Calculated properties

B20 FeSi
functional: DFT-PBEsol
volume: 10.7 Å³ per atom

AlB2-type ScB2 (P6/mmm)
functional: DFT-r2SCAN
volume: 10.1 Å³ per atom
experiment: volume 10.08 Å³/atom (diffraction)

fcc Ca
functional: DFT (LDA)
volume: 38.0 Å³ per atom
experiment: volume 43.63 Å³/atom (299 K, diffraction)

hexagonal ReB4 (P63/mmc)
functional: B3LYP
volume: 8.1 Å³ per atom

ceria (CeO2)
functional: PBE0
volume: 13.1 Å³ per atom
experiment: volume 13.18 Å³/atom (298 K, diffraction)

alpha-B6O
functional: MS2
volume: 7.3 Å³ per atom
experiment: volume 7.37 Å³/atom (diffraction)

orthorhombic La4FeSb2S10 (Pbcm)
functional: r²SCANh
volume: 22.8 Å³ per atom
experiment: volume 22.43 Å³/atom (293 K, diffraction)

KOH (P21/c)
functional: DFT-PBEsol
volume: 13.2 Å³ per atom
experiment: volume 14.04 Å³/atom (diffraction)

cubic Cd4As2Br3 (Pa-3)
functional: PBE0
volume: 29.4 Å³ per atom
experiment: volume 27.95 Å³/atom (150 K, diffraction)

monoclinic Ca4LaO(BO3)3 (Cm)
functional: r²SCAN+rVV10
volume: 12.8 Å³ per atom
experiment: volume 13.01 Å³/atom (diffraction)

xenotime YPO4 (I41/amd)
functional: revTPSS
volume: 12.1 Å³ per atom
experiment: volume 11.87 Å³/atom (diffraction)

monoclinic NiP2 (C2/c)
functional: vdW-DF-cx
volume: 14.4 Å³ per atom
experiment: volume 14.59 Å³/atom (diffraction)